Computed values

formula	space group	functional	result	experimental value
ordered Sn₀.₂₅Si₀.₇₅	P3̄m1, No. 164	GGA-PBEsol	unit-cell parameter a 4.015 Å; c-axis length 13.34 Å; density ρ 3.621 g/cm^3; average nearest-neighbor distance ⟨dNN⟩ 2.415 Å; d_min(Si–first shell) 2.357 Å; distance from silicon to the furthest atom in its first coordination sphere 2.599 Å	-
AgO	I41/a	GGA-PBEsol	unit-cell parameter a 6.760 Å; c-axis length 9.281 Å; density ρ 7.760 g/cm^3; average nearest-neighbor distance ⟨dNN⟩ 2.042 Å	a = 6.833, c = 9.122 Å (diffraction); AgO (P21/c): density 7.5 g/cm³ (298 K)